Volume: calculated and measured

NaInP2O7 (P21/c). Calculations give 12.72 Å³/atom with r2SCAN meta-GGA. In the lab it is 12.70 Å³/atom (293 K, diffraction).

spodiosite-type Ca2CrO4Cl. Calculations give 15.17 Å³/atom with r2SCAN+U. Experiment gives 15.31 Å³/atom (diffraction).

monoclinic GdAl3(BO3)4 (C2). Calculations give 9.07 Å³/atom with r2SCAN meta-GGA. Measurements give 9.08 Å³/atom (diffraction).

C16H28CuN2O2 (C2/c). Calculations give 8.59 Å³/atom with r2SCAN+D3(BJ), 8.672 Å³/atom with HSE06+D3, 8.693 Å³/atom with r2SCAN+D4 and 8.586 Å³/atom with rVV10. In the lab it is 9.14 Å³/atom (173 K, diffraction).

C12H6N4 (P21/c). Calculations give 10.46 Å³/atom with r2SCAN+rVV10. In the lab it is 11.29 Å³/atom (150 K, diffraction).

MnSb4O6Cl2 (P212121). Calculations give 18.6 Å³/atom with r2SCAN+U. Measurements give 18.14 Å³/atom (293 K, diffraction).

LiIrIn2 (Fm-3m). Calculations give 16.18 Å³/atom with DFT-LDA, 16.74 Å³/atom with PET-OMAD-S (machine-learned potential), 17.46 Å³/atom with DFT (PBE), 17 Å³/atom with r2SCAN meta-GGA and 18.39 Å³/atom with vdW-DF. Measurements give 16.88 Å³/atom (diffraction).

Ba6Ru3O12Cl2 (P-3m1). Calculations give 19.26 Å³/atom with r2SCAN meta-GGA. In the lab it is 18.99 Å³/atom (diffraction).

Li2Ga (Cmcm). Calculations give 15.51 Å³/atom with DFT (PBE), 14.24 Å³/atom with DFT-LDA, 14.96 Å³/atom with DFT (PBEsol), 15.26 Å³/atom with r2SCAN meta-GGA and 15.37 Å³/atom with HSE06 hybrid DFT. In the lab it is 15.83 Å³/atom (diffraction).

UGeTe (I4/mmm). Calculations give 23.21 Å³/atom with DFT (PBEsol), 25.59 Å³/atom with r2SCAN meta-GGA, 25.11 Å³/atom with r2SCAN+rVV10, 25.01 Å³/atom with HSE06 hybrid DFT and 22.73 Å³/atom with DFT-LDA. Measurements give 24.73 Å³/atom (diffraction).

Ba3Al3P5 (R-3c). Calculations give 27.04 Å³/atom with r2SCAN+rVV10. In the lab it is 26.99 Å³/atom (200 K, diffraction).

β-ZnCl2 (P21/c). Calculations give 23.9 Å³/atom with r2SCAN+rVV10. Experiment gives 25.33 Å³/atom (diffraction) and 25.10 Å³/atom (diffraction).